{"formula": "NiPdZn5", "sg": "#123", "case": "neutral Ni vacancy, 28-atom host supercell, chemical potentials taken from the elemental phases", "xc": "r2SCAN", "formation energy [eV]": 0.83}
{"formula": "Ca3SiO", "sg": "Imma", "case": "S substituting for O, 1 in 6", "xc": "LDA", "calculated widest gap near the Fermi level [eV]": 0.210, "calculated gap between filled and empty levels [eV]": 0.210, "experiment": "undoped Ca3SiO (Imma): band gap 0.87 eV (powder, diffuse reflectance)"}